Simulation summary

| compound | symmetry | case | theory | remark | result | lab value |
|---|---|---|---|---|---|---|
| MgCdZnHgS4 | Pmm2, orthorhombic | - | PBEsol | - | elastic Debye temperature 238.9 K; hole mass (harmonic mean over directions) 0.369 m_e | - |
| Y3AsO6 | R-3 | - | PBEsol | without LO-TO splitting | highest zone-center phonon frequency 561 cm-1 | - |
| Cd2SnS2Te | P3m1, trigonal | - | PET-MAD-S 1.6 (machine-learned potential) | - | elastic constant C44 19.96 GPa; Poisson's ratio (Hill average) 0.346; longitudinal speed of sound in a polycrystal 3.628 km/s; transverse speed of sound in a polycrystal 1.760 km/s; elastic Debye temperature 204.0 K | - |
| Zn2SnSiO6 | R3, rhombohedral | lattice parameters set to Zn2SnGeO6 values | PBEsol | - | mean electron effective mass 0.22 m_e | - |
| Y2Zn17 | R-3m, rhombohedral | (0001) in-plane biaxial strain of +1.2% | MACE-MPA-0 (machine-learned potential) | - | volume 16.3 Å³/atom | unstrained Y2Zn17 (R-3m): volume 16.07 Å³/atom (diffraction) |
| CuGe4Se5 | Immm, orthorhombic | - | PBEsol | - | formation energy -0.19 eV/atom | - |
| HfTiSe3Te | Cm, monoclinic | - | r2SCAN+rVV10 | - | density of states within about 0.2 eV of the Fermi level 0.196 states/eV per atom | - |
| NiFe | R-3m | - | PBEsol | - | formation energy 0.01 eV/atom | - |